{"compound": "strontium silicofluoride", "space_group": "R-3m", "method": "r2SCAN+rVV10", "rigidity modulus [GPa]": 37, "modulus of elasticity in tension [GPa]": 95}
{"compound": "K3Ag3Bi2", "space_group": "R-3m", "method": "DFT-HSE06", "theoretical band-gap energy [eV]": 1.48}
{"compound": "BaSi4O9", "space_group": "P321", "method": "DFT-r2SCAN", "net spin moment [μB per atom]": 0.00}
{"compound": "ZrTa3C4", "space_group": "R-3m", "method": "DFT-r2SCAN", "crystallographic density Dx [g/cc]": 12.28, "ΔE vs. competing phases [meV/atom]": 4, "cohesive energy [eV/atom]": 8.29, "density of states at the Fermi level [per eV per atom]": 0.28}
{"compound": "GaZn3", "space_group": "Pm-3m", "method": "derived from the RPA on formation and cohesion (on r2SCAN's orbitals)", "compound formation energy per zinc atom in the random phase approximation [eV]": 0.05}
{"compound": "SrS2", "space_group": "I4/mcm", "method": "DFT-HSE06", "theoretical minimum direct band gap [eV]": 3.04}
{"compound": "CdCu2SiTeS3", "space_group": "Cm", "system": "(110) slab", "method": "DFT-r2SCAN", "surface energy [J/m^2]": 0.45}
{"compound": "BiSnTi6", "space_group": "Pm-3", "method": "DFT-PBEsol", "crystallographic density Dx [g/cc]": 7.23, "ΔE vs. competing phases [meV/atom]": 12, "density of states at the Fermi level [per eV per atom]": 1.80}
{"compound": "MgCaS2", "space_group": "R-3m", "method": "derived from diffusion Monte Carlo on cohesion (with LDA's fixed nodes) and from the RPA on formation and cohesion (on r2SCAN's orbitals)", "cohesive-energy deficit in the random-phase approximation (RPA) [eV/atom]": 0.19}
{"compound": "MoV3O6", "space_group": "Pna21", "method": "r2SCAN+U", "maximum local magnetic moment [μ_B]": 1.65, "magnetization [T]": 0.62, "energy of the lowest non-ferromagnetic order relative to the ferromagnetic state [meV per magnetic atom]": -33}
{"compound": "Sn3Ge", "space_group": "P-4m2", "method": "DFT-r2SCAN", "crystallographic density Dx [g/cc]": 5.55, "ΔE vs. competing phases [meV/atom]": 40, "cohesive energy [eV/atom]": 3.38, "density of states at the Fermi level [per eV per atom]": 0.04}
{"compound": "Al4CoGd", "space_group": "Cmcm", "method": "DFT-r2SCAN", "rigidity modulus [GPa]": 67, "modulus of elasticity in tension [GPa]": 163}
{"compound": "BiAcSe", "space_group": "P4/nmm", "method": "DFT-HSE06", "theoretical band-gap energy [eV]": 0.00}
{"compound": "CuSbSe", "space_group": "Pnma", "system": "(201) surface", "method": "r2SCAN+rVV10", "surface energy [J/m^2]": 0.50}
{"compound": "ZnTi2N", "space_group": "Cmcm", "method": "DFT-r2SCAN", "net spin moment [μB per atom]": 0.00}
{"compound": "NiV2Te2O10", "space_group": "P-1", "method": "r2SCAN+DMFT at 600 K", "proportion of states on the magnetic ions at the poorer edge of the DMFT band gap, defined as 0 if the gap is absent or set by a broad band [%]": 1}
{"compound": "CoNi5", "space_group": "P4/mmm", "method": "DFT-r2SCAN", "average volume per atom [Å³ per atom]": 10.5}
{"compound": "SnCo2Sc6", "space_group": "Immm", "method": "PBEsol+DMFT at 600 K with a fixed double counting, paramagnetic", "DMFT gap in the paramagnetic phase [eV]": 0.0, "DMFT mass renormalization": 1.05, "Sommerfeld coefficient γ per formula unit from DMFT [mJ/(mol K²)]": 13.1, "equal-time local moment from DMFT [μ_B]": 1.405, "DMFT persistent local moment [μ_B]": 0.09}
{"compound": "enargite Cu3AsS4", "method": "DFT-r2SCAN", "average volume per atom [Å³ per atom]": 18.1, "expt.": "volume 18.46 Å³/atom (diffraction)"}
{"compound": "Ni4MoAs2", "space_group": "P42/mnm", "method": "DFT-r2SCAN", "bulk modulus B0 [GPa]": 206}
{"compound": "cobalt phosphosulphide", "space_group": "Pbca", "method": "DFT-r2SCAN", "average volume per atom [Å³ per atom]": 13.3}
{"compound": "strontium metavanadate", "space_group": "Pbcn", "method": "DFT-HSE06", "elastic modulus E at the HSE06 level [GPa]": 117, "rigidity modulus [GPa]": 45.2, "bulk modulus calculated with the HSE06 hybrid functional [GPa]": 94}
{"compound": "ditin trioxide", "space_group": "P21/c", "method": "DFT-HSE06", "net spin moment [μB per atom]": 0.00}
{"compound": "VZrO4", "space_group": "P2/c", "method": "DFT-HSE06", "average volume per atom [Å³ per atom]": 10.3}
{"compound": "Ga2Ni9Mo", "space_group": "P4/mmm", "method": "DFT-r2SCAN", "bulk modulus B0 [GPa]": 219}
{"compound": "HfBa2O4", "space_group": "I4/mmm", "method": "DFT-HSE06", "theoretical minimum direct band gap [eV]": 5.05}
{"compound": "Al2FeMn", "space_group": "P4/mmm", "method": "DFT-r2SCAN", "theoretical band-gap energy [eV]": 0.00}
{"compound": "Ba3Ga4O9", "space_group": "P-1", "method": "DFT-r2SCAN", "crystallographic density Dx [g/cc]": 5.17, "ΔE vs. competing phases [meV/atom]": -19, "cohesive energy [eV/atom]": 5.22}
{"compound": "K2SiN2", "space_group": "I-42d", "method": "DFT-HSE06", "theoretical band-gap energy [eV]": 1.39}
{"compound": "chalcopyrite BeSiAs2", "method": "DFT-r2SCAN", "rigidity modulus [GPa]": 64, "modulus of elasticity in tension [GPa]": 153}
{"compound": "Mo2TaO6", "space_group": "P42/mnm", "method": "DFT-r2SCAN", "net spin moment [μB per atom]": 0.00}
{"compound": "SnPb3Te4", "space_group": "P4/mmm", "system": "(110) slab", "method": "r2SCAN+rVV10", "surface energy [J/m^2]": 0.31}